First-principles data

r²SCAN gives Ba2ZnWO6 [Fm-3m] (+2.4% biaxial strain in the (110) plane) a lowest Γ-point phonon frequency excluding acoustic modes (imaginary reported as negative) of 78.05 1/cm. HISS gives CdZn2PbSe2Te2 [Cm, monoclinic] a harmonic mean of the directional hole effective masses of 0.554 m0. r²SCAN gives SnAg2MgTe4 [I-4, tetragonal] a calculated bandgap of 0.6 eV. r²SCAN predicts that Mg2PtAg [Cmmm] (remark: doubtful) has a near-Fermi-level density of states (DOS, window half-width ≈ 0.2 eV) of 0.291 states/eV per atom and a mean Fermi velocity ⟨vF⟩ of 9.671 10⁵ m/s. GGA-PBEsol predicts that TiTaWGa [F-43m] has a modulus of rigidity (Hill average) of 55.17 GPa, a VRH Young's modulus of 151.3 GPa, a C11 of 227.7 GPa, a C12 of 178.6 GPa, a C44 of 94.08 GPa and a polycrystalline Poisson's ratio ν (Hill average) of 0.371. GGA-PBEsol gives rhombohedral KNbO3 [R3m] a formation enthalpy of -2.6 eV/atom. As measured, KNbO3 (orthorhombic perovskite, Amm2) has a formation enthalpy of -1336 kJ/mol (powder, 298 K, oxide melt solution calorimetry with thermochemical cycle). mTASK gives Zn2Ge2P2SbAs [P1] a calculated bandgap of 1.3 eV. GGA-PBEsol predicts that YAuSO [Cm] has a mean atomic volume of 20 A^3/atom.